With revPBE, we obtain for rock-salt CaTe (+1% [001] uniaxial strain) a theoretical lowest direct bandgap of 2.607 eV.

With HSE06, we obtain for LuFe₂O₄ (C2/m, No. 12) a net spin moment of 0.00 μB/atom. Experiment gives LuFe2O4 (R-3m) a net moment of 0.414 μB/atom (a saturated moment, from the magnetisation).